bixbyite In2O3 (space group Ia-3) by MS2 => K0 162 GPa; vs measured: bulk modulus 184 GPa (powder, synchrotron XRD in diamond anvil cell at room temperature)
wurtzite magnesium telluride by r2SCAN+rVV10, corrected for spin-orbit coupling => ΔEf -1.02 eV/atom; vs measured: formation enthalpy -208 kJ/mol (powder, tabulated experimental enthalpy)
TlSe-type thallium indium diselenide by r2SCAN0, Reuss's bound, as under hydrostatic pressure => K0 28 GPa
CuFeSe2 (copper iron selenide) (space group P-42m) by OFR2 (remark: in its own antiferromagnetic order) => net magnetic moment μ 0.00 μB/atom
CrF3 (chromium(III) fluoride) (space group R-3c) by r2SCAN+rVV10 => ΔEf -3.13 eV/atom; vs measured: formation enthalpy -265.2 kcal/mol (298 K)
scheelite-type strontium molybdate (space group I41/a) by GGA-PBE => ΔEf -2.58 eV/atom; vs measured: formation enthalpy -370 kcal/mol (298 K)
thiospinel manganese thiochromite by vdW-DF2 => spin moment of manganese 3.96 μ_B, spin moment of chromium 2.61 μ_B; vs measured: ordered moment 4.7 μB (powder, for Mn, 4.2 K, neutron diffraction), ordered moment 3 μB (powder, for Cr, 4.2 K, neutron diffraction)
B1 iron(II) oxide by PBE+U => a 3.148 Å, lattice parameter c 7.358 Å; vs measured: a = 4.31 Å (wüstite, rock-salt, non-stoichiometric, iron-deficient)
Hg3AsS4Cl (space group P63mc) by GGA-PBEsol => calculated minimum direct band gap 1.78 eV
Pb3Y5 (space group P63/mcm) by LAK => a 9.173 Å, lattice parameter c 6.764 Å
NdTe2 (neodymium ditelluride) (space group P4/nmm) by revPBE => ΔEf -1.24 eV/atom
Pb5S2I6 (space group C2/m) by rVV10 => a 14.543 Å, cell parameter along the b axis 4.498 Å, lattice parameter c 14.831 Å, unit-cell angle β 97.85 degrees; vs measured: a = 14.338, b = 4.437, c = 14.552 Å (single crystal, single-crystal X-ray diffraction, on the paper's own axes)
La3Te4 (space group I-43d) by r²SCAN => compressional wave velocity vp 3.53 km/s, transverse speed of sound 1.81 km/s, characteristic Debye temperature Θ 188 K; vs measured: Debye temperature 205 K (calorimetric, low-temperature heat capacity)
Pb2(VO)3(SeO3)5 (space group Pnma) by r2SCAN0 (remark: in its own antiferromagnetic order) => net magnetic moment μ 0.00 μB/atom
BiTeCl (space group P63mc) by HSEsol => ΔEf -0.62 eV/atom; vs measured: formation enthalpy -0.571 eV per atom (give or take 0.023, at 298 K, from vapour pressures)
MnP-type IrSi (space group Pnma) by HSEsol => ΔEf -0.88 eV/atom; vs measured: formation enthalpy -133.89 kJ/mol